Simulation summary

A sheet of r-BN in R3m (1 layer) was studied in vdW-DF2, where its directionally averaged hole effective mass (harmonic mean) equals 0.695 m0. The (11-20) surface of CdSnSb2 in P3m1 (9.2 Å film) was studied in PBEsol, where its calculated energy band gap equals 0.3 eV. SiC in C2 was studied in GFN1-xTB (tight binding), where its calculated energy band gap equals 0.0 eV. Experiment gives SiC (3C) a band gap of 2.3 eV (indirect; same value listed for 0 K and room temperature). Within PBE, Cd2SSe in R3m is found to have an E$_f$ of -0.6 eV atom⁻¹. Within PBE0@PBE, a (0001) slab of alpha-quartz BeF$_2$ in P3$_1$21 (d$_{slab}$ = 7.0 Å) is found to have an E$_{vac}$ − E$_{CBM}$ of 1.7 eV. Within PBEsol, a (11-20) slab of Cd$_2$PCl in P3m1 (d$_{slab}$ = 6.4 Å) is found to have an E$_{vac}$ − E$_{CBM}$ of 4.3 eV. A (0001) slab of Pt$_3$PdBi$_8$ in R-3 (d$_{slab}$ = 11.7 Å) was studied in PBE, where its mean distance to the closest neighbouring atom equals 2.772 Å, its slab thickness between the outermost nuclei equals 10.14 Å and its shortest interatomic contact equals 2.713 Å. The (110) surface of HfTaNbC3 in I4mm (9.0 Å film) was studied in r2SCAN+D3(BJ)-ATM, where its E$_{surf}$ equals 1.8 J m-2. Within HSE06@PBE, YNbO$_4$ in P2/c is found to have a calculated energy band gap of 5.4 eV. In experiments on YNbO4 (monoclinic fergusonite, C2/c), the band gap is 4.55 eV (powder, UV-vis diffuse reflectance). Within MACE-MPA-0 (machine-learned potential), a silicon-on-aluminum substitution in C11b Cr$_2$Al (1 in every 9 substituted) is found to have an energy of substitution of -0.3 eV. Within PBE, a (11-20) slab of 15R-ZnS (d$_{slab}$ = 7.7 Å) is found to have an E$_{vac}$ − E$_{CBM}$ of 3.6 eV. In experiments on ZnS (cubic, F-43m), the electron affinity is 3.9 eV (298 K). Within PBE, a (110) slab of cubic AlP (d$_{slab}$ = 9.7 Å) is found to have an E$_{vac}$ − E$_{CBM}$ of 4.7 eV. In substituting for Al (next to 6 Al, 2 Cu and 4 W) in W2CuAl5 in P4/mmm (1 in 20) was studied in PBEsol, where its density of states within about 0.4 eV of the Fermi energy equals 0.173 states/eV per atom. Within PET-OMat-S (machine-learned potential), P substituting for Si (site 4 of 9) in GeSi9 in R3m (1 in 36) is found to have an energy of substitution of 0.1 eV. Within PBEsol, a (11-20) slab of SnSi$_5$ in P3m1 (8.0 Å slab, dangling bonds saturated with H) is found to have a valence band maximum below the vacuum level of 4.7 eV. A 2D sheet of 2H-PbI$_2$ in P-3m1 (thickness of 3 layers) was studied in r2SCAN+D3(BJ), where its E$_{vac}$ − E$_{CBM}$ equals 3.8 eV. PdZnAl$_4$ in I422 was studied in PBE, where its lowest Γ-point phonon frequency excluding acoustic modes (imaginary reported as negative) equals 110.2 cm⁻¹. A (010) slab of Hg$_2$Zn$_3$SeTe$_4$ in Imm2 (d$_{slab}$ = 8.7 Å) was studied in PBE+D3, where its E$_{vac}$ − E$_{CBM}$ equals 3.7 eV. A neutral C-on-Si antisite in TiSiC2 in P3m1 (36-atom cell, from the pure elements) was studied in SevenNet-l3i5 (machine-learned potential), where its defect formation enthalpy ΔH$_f$ equals 3.8 eV. Within RPBE, a (11-20) slab of SiC$_2$ in P-3m1 (d$_{slab}$ = 8.7 Å) is found to have a calculated energy band gap of 0.0 eV. PdPt$_3$ in Pm-3m was studied in r2SCAN, where its maximum zone-centre vibrational frequency of the computational cell equals 203.8 cm⁻¹ and its ΔE$_{mix}$ vs. Fm-3m Pd and Fm-3m Pt equals -33.09 meV per atom. A (010) slab of SnGeO$_4$ in P2$_1$/c (d$_{slab}$ = 5.0 Å) was studied in MACE-MPA-0 (machine-learned potential), where its E$_{surf}$ equals 1.1 J m-2. ScBiAl2O6 in R3 was studied in WC (remark: doubtful: it includes the strain energy of another functional's geometry), where its mixing energy relative to BiAlO$_3$ and ScAlO$_3$ in the R3c structure equals 39.45 meV per atom. A (11-20) slab of LiYNCl in R3m (d$_{slab}$ = 3.5 Å) was studied in PBE, where its valence band maximum below the vacuum level equals 3.7 eV.